{"formula": "K2Ba2BiSb", "sg": "P-4m2", "case": "-2.25% biaxial strain in the (100) plane", "xc": "DFT-r2SCAN", "E(ε) − E(0) [meV atom⁻¹]": 5.320, "mean biaxial stress (tension positive) [GPa]": -0.806}
{"formula": "tetragonal Ba1 Se3", "sg": "P-42_1m, #113", "observed": "volume 28.15 Å³/atom (diffraction)", "xc": "rev-vdW-DF2", "atomic volume [Å3/atom]": 29.1}
{"formula": "Ta2WNb", "sg": "F-43m", "xc": "TM", "atomic volume [Å3/atom]": 17.3}
{"formula": "tetragonal Nb7 Pt1", "sg": "I4/mmm, #139", "case": "lattice fixed to that of V7Pt", "xc": "DFT-PBEsol", "lowest zone-center optical phonon frequency (negative if imaginary) [cm^-1]": 169.9}
{"formula": "tetragonal Bi4 K1 Rb3 Sr4", "sg": "I4mm, #107", "xc": "DFT-r2SCAN", "lowest zone-center optical phonon frequency (negative if imaginary) [cm^-1]": 24.56}
{"formula": "hexagonal BN", "case": "strained +4.5% in shear between [0001] and [1-100]", "xc": "rev-vdW-DF2", "remark": "doubtful: the differences between the cells may be largely numerical noise or rounding", "lowest zone-center optical phonon frequency (negative if imaginary) [cm^-1]": 82.38}
{"formula": "orthorhombic S1 Se1 Si1", "sg": "Ima2, #46", "case": "at p = 4 GPa", "xc": "GW (G0W0 from HSE06)", "theoretical electronic band gap [eV]": 3.52}
{"formula": "LiZrIrSi", "sg": "F-43m", "xc": "DFT-HSE06", "atomic volume [Å3/atom]": 14.6}